Computed values

| formula | space group | system | theory | remark | result | lab value |
|---|---|---|---|---|---|---|
| La1 Sn2 | Cmmm | - | r2SCAN meta-GGA | - | ΔE$_{f}$ -0.7 eV/atom | - |
| N1 Rh2 Zr4 | Fd-3m | - | r2SCAN meta-GGA | - | density ρ 8.16 g/cm3; E$_{coh}$ 6.60 eV/atom; DOS at E$_{F}$ 0.883 per eV per atom | - |
| orthorhombic germanium monosulfide | - | - | derived from HSE06, and from the study of doping limits (r²SCAN+rVV10, against HSE06's band edges) | - | doping-limit window width 1.29 eV | - |
| Hg1 Pb2 Sb4 Zn1 | I-4 | - | r²SCAN+rVV10 | - | G 17 GPa; elastic modulus (E) 46 GPa | - |
| half-Heusler ZrNiSb | - | - | r2SCAN meta-GGA | - | density ρ 7.90 g/cm3; energy relative to competing phases 37 meV atom⁻¹; E$_{coh}$ 4.99 eV/atom; DOS at E$_{F}$ 0.55 per eV per atom | - |
| CdIn2Ga2P4Se | R3m | - | r²SCAN+rVV10 | - | ΔE$_{f}$ -0.4 eV/atom | - |
| Cu1 Hf2 P1 | P2$_{1}$/m | - | r2SCAN meta-GGA | - | volume per atom 16 Å³/atom | - |
| α-titanium (0001) surface | - | - | r²SCAN+rVV10 | - | surface energy σ 2.4 J/m² | Ti (P63/mmc): mean surface energy 1.7 J/m² |
| Au1 In1 Zr1 | F-43m | neutral vacant In site (Va$_{\mathrm{In}}$) | r²SCAN+rVV10 | - | vacancy-induced change in total magnetic moment 3 μ_B | - |
| Sb3 Se6 Sm1 | P2$_{1}$/m | - | r²SCAN+rVV10 | - | density ρ 6.13 g/cm3; energy relative to competing phases 46 meV atom⁻¹ | - |
| Be35 Co1 Se36 | P1 | - | r2SCAN meta-GGA | - | bulk modulus B 56 GPa | - |
| MgWRu2 | Fm-3m | - | r2SCAN meta-GGA | - | theoretical bandgap energy 0.0 eV | - |
| Ag1 O8 Ta3 | Ibam | - | r2SCAN meta-GGA | - | r2SCAN high-frequency relative permittivity 5.78 | - |
| Mo1 N1 Zr1 | P4/nmm | - | r²SCAN, quasi-harmonic to first order | - | c-axis CTE at 300 K (r2SCAN) 4.1 ppm/°C | - |
| monoclinic gallium(III) sulfide | Cc | - | the study of doping limits (r²SCAN, against HSE06's band edges) | - | n-type pinning energy below the CBM 0.22 eV; E$_{F}$ − E$_{V}$ at the p-type doping limit 0.25 eV; higher of the two doping limits, each measured into the gap from its band edge 0.25 eV | - |
| Ruddlesden-Popper Sr$_{3}$Mn$_{2}$O$_{7}$ (101) surface | - | - | r2SCAN meta-GGA | - | surface energy σ 1.3 J/m² | - |
| As2 Cu1 Ga3 Se2 | P-4m2 | - | r2SCAN meta-GGA | - | bulk modulus B 71 GPa | - |
| Er1 Si2 Sm2 | P4/mbm | - | r2SCAN meta-GGA | - | ΔE$_{f}$ -0.8 eV/atom | - |
| Ag2 Cd1 Si1 Te4 | I-42m | - | the study of doping limits (r²SCAN+rVV10, against HSE06's band edges) | - | n-type pinning energy below the CBM 0.66 eV; E$_{F}$ − E$_{V}$ at the p-type doping limit 0.09 eV | - |
| In1 Sc1 Sn1 | I4$_{1}$/amd | - | r2SCAN meta-GGA | - | ΔE$_{f}$ -0.5 eV/atom | - |
| Fe48 Sc1 Sn15 | Fmm2 | - | r2SCAN meta-GGA | - | theoretical bandgap energy 0.0 eV | - |
| N1 Ta2 Zr1 (001) surface | P4/nmm | - | r2SCAN meta-GGA | on (001), with the saddle 0.08 eV below the gas | r2SCAN E$_{act}$ for surface dissociation of NH$_{3}$ (gas-phase initial state) 0.00 eV | - |
| Al1 O4 Sr2 | I4/mmm | - | r2SCAN meta-GGA | - | volume per atom 13 Å³/atom | - |
| Be1 Hf1 Si1 | P6$_{3}$/mmc | - | r2SCAN meta-GGA | - | volume per atom 14 Å³/atom | - |
| Pd3Pt2 | I4/mmm | (103) surface | DFT (PBEsol) | - | vacuum work function 5.3 eV | - |
| Ga2 Se2 Te1 | Cc | - | r²SCAN+rVV10 | - | density ρ 5.33 g/cm3; energy relative to competing phases 30 meV atom⁻¹; E$_{coh}$ 3.36 eV/atom | - |
| TiB (titanium monoboride) | Pnma | - | r²SCAN+rVV10 | - | volume per atom 11 Å³/atom | volume 10.67 Å³/atom (diffraction) |
| Ba1 O4 Sn3 | P-62c | Fe interstitial (Fe$_{\mathrm{i}}$) | the study of a defect (r²SCAN, against HSE06's band edges) | - | E$_{f}$(defect) at E$_{F}$ = (E$_{V}$ + E$_{C}$)/2 for the most favorable chemical potentials 2.43 eV; ΔE$_{f}$ of the interstitial (E$_{F}$ at mid-gap, μ of the pure element) 2.34 eV | - |
| Dy1 Rb1 Se4 | P4/nbm | - | r²SCAN+rVV10 | - | G 25 GPa; elastic modulus (E) 62 GPa | - |
| K4MnF6 | R-3c | - | r²SCAN+U | - | bulk modulus B 36 GPa | - |
| TlPaO3 | Pm-3m | - | HSE06 hybrid DFT | - | theoretical bandgap energy 4.1 eV | - |
| RhCd12As23 | P1 | - | r²SCAN+rVV10 | - | ΔE$_{f}$ -0.1 eV/atom | - |